- alpha-GeS, two-dimensional structure, 1 ML: HSE06@PBE calculated band gap 2.32 eV [experimental value: GeS (Pnma): band gap = 1.6 eV (nanostructure, 60 layers, absorption edge)]